DFT results

At the PET-OMAD-S (machine-learned potential) level, MgSnPbS<sub>3</sub> (space group I4mm) shows an enthalpy of formation of -0.8 eV/atom.
At the DFT (PBEsol) level, Ruddlesden–Popper FeSr<sub>2</sub>O<sub>3</sub>F (spin-unpolarized) (remark: doubtful) shows an average DOS within approximately ±0.4 eV of the Fermi level of 0.596 states/eV per atom.
At the DFT (PBE) level, Ni<sub>3</sub>Pd<sub>2</sub>RuFe<sub>2</sub> (space group Pmm2) (+1.5% (010) biaxial strain) shows a calculated VBM–CBM gap of 0.0 eV.
According to DFT-LDA, InZnScO<sub>4</sub> (space group R3m) (shear strain of +3% between the [0001] and [1-100] directions) has a m<sub>e</sub>* of 0.26 mₑ.
According to DFT (PBE), AlGd<sub>3</sub>C (space group Pm-3m) has an average DOS within approximately ±0.2 eV of the Fermi level of 0.477 states/eV per atom, a spin polarisation near the Fermi level of -13.97 % and a largest local magnetic moment (spin contribution) of 6.821 μB.
At the DFT (PBE) level, goethite (HFeO2) (space group Pnma) (spins alternating (010) planes) shows a largest local magnetic moment (spin contribution) of 3.665 μB and an E − E<sub>FM</sub> (reference started ferromagnetic) of -430.8 meV per Fe atom. Experiment gives HFeO2 (Pnma) an ordered moment of 4.45 μB (powder, for Fe, neutron diffraction).
According to DFT (r2SCAN), Cu<sub>2</sub>ZnCa<sub>3</sub>O<sub>6</sub> (space group P2/m) has an average DOS within approximately ±0.4 eV of the Fermi level of 0.139 states/eV per atom.
According to hybrid DFT (HSE06), cubic zinc hexafluorozirconate (lattice parameters set to NiZrF<sub>6</sub> values) has a calculated lowest direct bandgap of 8.755 eV.
According to HSE06@PBE, paraelectric lithium tantalate (-2% [0001] uniaxial strain) (remark: doubtful: the step to a band edge, which was taken from another method's bands, may not hold here) has a calculated lowest direct bandgap of 5.188 eV. In the lab, unstrained LiTaO3 (R3c) shows a smallest direct gap of 4.9 eV (298 K).
At the AM05 level, BiGaFe<sub>3</sub>Mn<sub>3</sub> (space group P-6m2) (-2% [0001] uniaxial strain) shows an average DOS within approximately ±0.2 eV of the Fermi level of 0.898 states/eV per atom, a spin polarisation near the Fermi level of 11.48 % and a largest local magnetic moment (spin contribution) of 2.121 μB.
According to DFT (PBEsol), TiZrHf<sub>2</sub>N<sub>4</sub> (space group P2/m) (+2% (001) biaxial strain) has an average DOS within approximately ±0.2 eV of the Fermi level of 0.362 states/eV per atom, an E(ε) − E(0) of 12.16 meV/atom and an average in-plane normal stress (+ tensile, − compressive) of 9.238 GPa.
At the rev-vdW-DF2 level, AlPN<sub>2</sub> (space group C2/m) shows a volume of 12 Å^3/atom.
At the DFT (r2SCAN) level, PdCo<sub>2</sub>RuSi<sub>8</sub> (space group Pmmm) (at p = 8 GPa) shows an average DOS within approximately ±0.4 eV of the Fermi level of 0.261 states/eV per atom.
At the DFT (PBEsol) level, MoWNb<sub>2</sub>S<sub>8</sub> (space group P3m1) (remark: doubtful) shows an average DOS within approximately ±0.4 eV of the Fermi level of 0.350 states/eV per atom.
According to DFT (PBE), Li3In2 (space group R-3m) has an average DOS within approximately ±0.2 eV of the Fermi level of 0.217 states/eV per atom, a direction-averaged Drude plasma frequency of 5.332 eV, a Drude plasma frequency for light polarized in the basal plane of 5.701 eV, a Drude plasma energy ħω_p along the c axis of 4.504 eV, a product of resistivity and electron mean free path, averaged over directions of 17.07 10⁻¹⁶ Ω m² and a basal-plane resistivity scaling figure of merit (ρ<sub>0λ</sub>) of 15.06 10⁻¹⁶ Ω m².
According to PET-OMAD-S (machine-learned potential), GaInY<sub>2</sub>O<sub>6</sub> (space group R3) (at p = 4 GPa) has a volume of 12 Å^3/atom.